{"formula": "γ-TiCu", "sg": "#129", "case": "strained +4.5% in shear between [100] and [001]", "xc": "HISS", "theoretical band gap [eV]": 0.00}
{"formula": "Al2 As5 Ga3", "sg": "#160", "measured": "Al0.40Ga0.60As (alloy, F-43m): band gap = 1.92 eV (film, 296 K, band-edge photoluminescence peak energy, composition by AES)", "xc": "HSE06 hybrid DFT", "theoretical band gap [eV]": 1.71}
{"formula": "Al2 B2 Ga1 Sb5", "sg": "#160", "xc": "r²SCAN0", "theoretical band gap [eV]": 1.01}
{"formula": "InGa2As3", "sg": "C2221", "xc": "SOGGA11-X", "theoretical band gap [eV]": 2.35}
{"formula": "MgAl2Se4 spinel", "xc": "evGW0@r²SCAN", "theoretical band gap [eV]": 2.97}
{"formula": "VCo", "sg": "P21/m", "xc": "DFT-LDA", "theoretical band gap [eV]": 0.00}
{"formula": "Cd2 Hg2 S1 Se3", "sg": "#6", "xc": "r²SCAN+rVV10", "theoretical band gap [eV]": 0.22}
{"formula": "SrCu2SiS4", "sg": "I-42m", "case": "+3.6% biaxial strain in the (001) plane, other dimensions held", "measured": "unstrained SrCu2SiS4 (trigonal): band gap = 3.04 eV", "xc": "HISS", "theoretical band gap [eV]": 2.88}
{"formula": "CsClF6", "sg": "R-3", "xc": "HSE06 hybrid DFT", "theoretical band gap [eV]": 4.60}
{"formula": "Al1 In1 Pd2 Ti2 Zn2", "sg": "#115", "xc": "HSE06 hybrid DFT", "theoretical band gap [eV]": 0.00}
{"formula": "cinnabar-type HgSe", "case": "+1.5% (11-20) biaxial strain", "measured": "unstrained HgSe (F-43m): band gap = 0.0 eV (zero-gap material)", "xc": "HSE06+D3(BJ)", "theoretical band gap [eV]": 1.29}
{"formula": "Ga3AlPAs3", "sg": "P3m1", "case": "-2% biaxial strain in the (0001) plane", "xc": "r²SCAN+D4", "theoretical band gap [eV]": 1.35}
{"formula": "Mo1 Nb1 O8 V1", "sg": "#8", "xc": "DSH", "theoretical band gap [eV]": 3.14}
{"formula": "Hg2 Mg1 Se2 Te1", "sg": "#36", "xc": "r2SCAN meta-GGA", "remark": "doubtful: the gap is so narrow that the bands may be crossed or inverted", "theoretical band gap [eV]": 0.08}
{"formula": "3R-MoSe2", "sg": "#160", "measured": "MoSe2 (3-layer polytype, R3m): optical gap = 1.51 eV (nanostructure, 2 layers, photoluminescence)", "xc": "B1WC", "theoretical band gap [eV]": 1.57}
{"formula": "Ge2 Hf1 La2 Zr1", "sg": "#12", "xc": "r²SCAN+SOC", "theoretical band gap [eV]": 0.00}
{"formula": "C3 Ge2 Hf1 Si4", "sg": "#8", "xc": "r²SCAN+rVV10", "theoretical band gap [eV]": 0.00}
{"formula": "Al3 As2 Ga1 Sb2", "sg": "#25", "xc": "MN15", "theoretical band gap [eV]": 2.48}
{"formula": "V3CrSe8", "sg": "P-3m1", "xc": "r²SCAN+rVV10", "theoretical band gap [eV]": 0.00}
{"formula": "Cu2 Pb2 Zr1", "sg": "#139", "case": "fixed ZrCu2Ge2 cell", "xc": "DFT-LDA", "theoretical band gap [eV]": 0.00}
{"formula": "Cs1 H2 N1", "sg": "#8", "case": "+1% (100) biaxial strain", "xc": "HSE06 hybrid DFT", "theoretical band gap [eV]": 3.09}
{"formula": "HfNi", "sg": "P4/nmm", "xc": "HSE06 hybrid DFT", "theoretical band gap [eV]": 0.00}
{"formula": "Al1 Ga1 N6 Sc4", "sg": "#38", "xc": "GGA-PBEsol", "theoretical band gap [eV]": 0.49}
{"formula": "Bi1 H4 Mo1 Sr4", "sg": "#65", "xc": "BEEF-vdW", "theoretical band gap [eV]": 0.00}
{"formula": "Al3 Pd1 Sr1", "sg": "#107", "case": "strained +1.12% in shear between [001] and [110]", "xc": "HISS", "theoretical band gap [eV]": 0.00}
{"formula": "Hf2 N2 Ti1", "sg": "#166", "xc": "GGA-PBEsol", "theoretical band gap [eV]": 0.00}
{"formula": "Ag3 In1 Sr2", "sg": "#8", "case": "under 2 GPa pressure", "xc": "HSE06 hybrid DFT", "theoretical band gap [eV]": 0.00}
{"formula": "Al2 Mg1 S2 Se2", "sg": "#3", "xc": "r²SCAN+D3(BJ)-ATM", "theoretical band gap [eV]": 3.13}
{"formula": "Au2 S3 Si1", "sg": "#9", "case": "fixed Au2GeS3 cell", "xc": "evGW@r²SCAN", "theoretical band gap [eV]": 1.98}
{"formula": "Al2 K2 P2 S1", "sg": "#12", "xc": "B1WC", "theoretical band gap [eV]": 2.98}
{"formula": "As4 Be2 Si1 Sn1", "sg": "#82", "case": "(110) in-plane biaxial strain of +1.6%, no out-of-plane cell relaxation", "xc": "HISS", "theoretical band gap [eV]": 1.60}
{"formula": "In7N2P5", "sg": "R3m", "xc": "r²SCAN+D4", "theoretical band gap [eV]": 0.00}